Calculated properties

Calculations on monoclinic Zn2Zr3Hf3O2 [Cm, No. 8] with PBEsol yield a bulk modulus of 152 GPa.
With N12, we obtain for N on the C site in hexagonal Sc4C2SSe [P-6m2, No. 187] (site fraction 1/8) (remark: doubtful: it includes the strain energy of another functional's geometry) a substitution energy of -2.57 eV.
Calculations on a cubic PdRhScMg(110) slab [F-43m, No. 216] (8.9 Å thick layer) with BLYP (remark: doubtful: it includes the strain energy of another functional's geometry) yield a surface energy of 1.02 J/m2.
With r²SCAN, we obtain for tetragonal Cu4Ni5 [I4/mmm, No. 139] a density of states within about 0.4 eV of the Fermi level of 1.340 states/eV per atom.
Calculations on Ta12Ag2Ir13 [C2] (far pair) with r²SCAN (remark: doubtful: the cells may differ in a second way, such as a distortion that only some of them made, so their differences needn't come from the stated change) yield an interaction energy of the pair (negative for attraction) of -0.296 eV.
With HISS, we obtain for a hexagonal NiCo3(0001) slab [P63/mmc, No. 194] (7.9 Å thick layer) a calculated band gap of 0.00 eV.
With r²SCAN, we obtain for Ni substituting for Bi in tetragonal scheelite BiVO4 [I41/a] (1 in 4) a substitution energy of 3.35 eV.
With N12, we obtain for a slab cut parallel to the (001) plane of In2Hf (approximately 13 Å thick) a density of states within about 0.2 eV of the Fermi level of 0.426 states/eV per atom.
Calculations on tetragonal SnAu [P4/mmm, No. 123] with PET-OMat-S (machine-learned potential) yield a volume of 22.5 Å³/atom. Experimentally, SnAu (P63/mmc) has a volume of 22.35 Å³/atom (diffraction).
Calculations on rhombohedral Ca2SCl2 [R-3m, No. 166] with LDA yield a volume of 23.8 Å³/atom.
With HSE06, we obtain for a neutral O vacancy (3-fold site) in monoclinic MnCa2SbO6 [C2/m, No. 12] (40 atoms per supercell, pure elements as reference) (remark: not the ground state) a formation energy of 3.42 eV.
With PBEsol, we obtain for monoclinic Zn2Hg4CdMgTe8 [Cm, No. 8] an energy of mixing from CdHg2ZnTe4 and MgHg2ZnTe4 in the P3m1 structure of 0.259 meV/atom.